{"compound": "Rb2MgGeTe4", "space_group": "I-42m", "method": "r2SCAN+rVV10", "computed energy band gap [eV]": 1.1}
{"compound": "strontium selenite (SrSeO3)", "space_group": "#14", "method": "hybrid DFT (HSE06)", "computed energy band gap [eV]": 5.9}
{"compound": "C9H16B9CoP2", "space_group": "#2", "method": "hybrid DFT (HSE06)", "computed energy band gap [eV]": 2.9}
{"compound": "YCuSnSe3", "space_group": "#11", "method": "hybrid DFT (HSE06)", "computed energy band gap [eV]": 1.7}
{"compound": "Na2MgB4N4H20", "space_group": "#88", "method": "hybrid DFT (HSE06)", "computed energy band gap [eV]": 6.5}
{"compound": "K2PdS2", "space_group": "Immm", "method": "hybrid DFT (HSE06)", "computed energy band gap [eV]": 2.2}
{"compound": "Ba2PoO", "space_group": "#129", "method": "r2SCAN+rVV10", "computed energy band gap [eV]": 2.0}
{"compound": "Bi2OS2", "space_group": "#12", "method": "hybrid DFT (HSE06)", "computed energy band gap [eV]": 2.0, "measured": "Bi2OS2 (P4/nmm): optical gap 0.99 eV (from a Tauc plot that assumes a direct transition, at an unstated temperature, by diffuse reflectance, on a powder)"}